ThNiPb [F4̄3m, No. 216], (110) surface, t_film = 11.6 Å by r²SCAN -> mean nearest-neighbour (NN) spacing 2.723 angstrom, slab thickness between the outermost nuclei 9.713 angstrom, minimum interatomic distance 2.587 angstrom
SrCa₂Te₃ [P3̄m1, No. 164] by GGA-PBEsol -> V/N 33 Å^3/atom
SrAl2Te4 [P4/nbm], (100) surface, 12.3 Å film by r²SCAN -> E_vac − E_CBM 3.6 eV
AlBN₂ [P4̄m2, No. 115], (100) surface, t_film = 9.8 Å by TASK -> valence band maximum below the vacuum level 5.5 eV
NaNiO₂ [Pmmn, No. 59], (010) surface, t_film = 11.3 Å by BEEF-vdW -> density of electronic states g(E) within roughly 0.2 eV on either side of the Fermi level 0.273 states/eV per atom
BaCaCuN [Cmcm] by PET-OMat-S (machine-learned potential) -> elastic Debye temperature θ_D 262.3 K
TiMnO₄ [P2₁/c, No. 14], N-for-O substitution (next to 1 Mn and 2 Ti), 1 in every 24 substituted by GGA-PBEsol -> total spin moment m_s of the cell 1 μ_B, max. atomic spin moment m_s 2.361 μ_B
Sc₃Pt₂Sn₃ [P31m, No. 157], neutral Sc on the Sn site, 24-atom simulation cell by r²SCAN -> density of electronic states g(E) within roughly 0.4 eV on either side of the Fermi level 0.465 states/eV per atom
Ni₉Sn₂Sb [P4/mmm, No. 123], Au-for-Ni substitution (site 4 of 4), 1 in every 36 substituted by r²SCAN -> cell length a 3.701 angstrom, length of lattice vector c 11.14 angstrom, average nearest-neighbor distance at the 12-coordinate dopant site 2.691 angstrom, relative variation of the volume per atom 1.446 %
MgCdZn₂Se₄ [Cm, No. 8] by HSE -> ΔE_f -1.0 eV atom⁻¹
tetragonal SrTiO3 [I4/mcm] by HSE -> calculated largest gap near E_F 3.386 eV, calculated energy gap between occupied and unoccupied states 3.386 eV; vs experiment: band gap = 3.22 eV (perovskite, single crystal, 8 K, photoluminescence)
Ta₄Nb₃VC₈ [P2/m, No. 10], neutral vanadium on the Nb site (site 1 of 2), 32-atom simulation cell by HSE -> density of electronic states g(E) within roughly 0.4 eV on either side of the Fermi level 0.313 states/eV per atom